DFT results

MAX-phase Cr2AlC by LAK -> site-resolved spin magnetic moment of Cr 1.89 μ_B, site-resolved spin magnetic moment of C 0.00 μ_B
uvarovite garnet Ca3Cr2Si3O12 by SCAN -> site-resolved spin magnetic moment of Cr 2.42 μ_B
spinel CdCr2O4 by rev-vdW-DF2 -> site-resolved spin magnetic moment of Cr 2.37 μ_B
cubic CrN by HSE06+D3 -> site-resolved spin magnetic moment of Cr 2.40 μ_B [experiment: ordered moment = 2.4 μB (for Cr, in the orthorhombic phase below the Néel point, by neutron diffraction)]
PdCrO2 (space group R-3m, rhombohedral) by r²SCAN+D4 -> site-resolved spin magnetic moment of Cr 2.37 μ_B [experiment: ordered moment = 2.2 μB (delafossite, single crystal, for Cr, 2 K, single-crystal neutron diffraction)]
CrP4 (space group C2/c, monoclinic) by r²SCANh -> site-resolved spin magnetic moment of Cr 2.13 μ_B
CrSb2 (space group Pnnm) by r2SCAN meta-GGA -> site-resolved spin magnetic moment of Cr 3.08 μ_B [experiment: ordered moment = 1.94 μB (marcasite, for Cr, neutron diffraction)]
SmCrO3 (space group Pnma, orthorhombic) by PBE+U (remark: 4f moments left out) -> site-resolved spin magnetic moment of Cr 2.41 μ_B
CuCrO2 (space group R-3m, rhombohedral) by revTPSS -> site-resolved spin magnetic moment of Cr 2.31 μ_B [experiment: ordered moment = 2.8 μB (single crystal, for Cr, 5 K, neutron diffraction)]
CrF3 (space group R-3c, rhombohedral) by r²SCAN0 -> site-resolved spin magnetic moment of Cr 2.43 μ_B [experiment: ordered moment = 3 μB (rhombohedral VF3 type, for Cr, neutron diffraction)]
ureyite (NaCrSi2O6) by r²SCAN+U -> site-resolved spin magnetic moment of Cr 2.42 μ_B [experiment: ordered moment = 2.3 μB (for Cr)]
HgCr2S4 (space group Fd-3m) by r²SCAN0 -> site-resolved spin magnetic moment of Cr 2.89 μ_B [experiment: ordered moment = 2.71 μB (for Cr, 4.2 K)]
spinel ZnCr2S4 (space group Fd-3m) by vdW-DF-cx -> site-resolved spin magnetic moment of Cr 2.58 μ_B
1T-CrTe2 by BEEF-vdW -> site-resolved spin magnetic moment of Cr 2.86 μ_B
MgCr2O4 (space group Fd-3m, cubic) by vdW-DF2 -> site-resolved spin magnetic moment of Cr 2.39 μ_B [experiment: ordered moment = 2.63 μB (for Cr, 4.2 K)]
CrCl2 (space group Pnnm) by revTPSS -> site-resolved spin magnetic moment of Cr 3.33 μ_B [experiment: ordered moment = 3.68 μB (for Cr, 4.2 K)]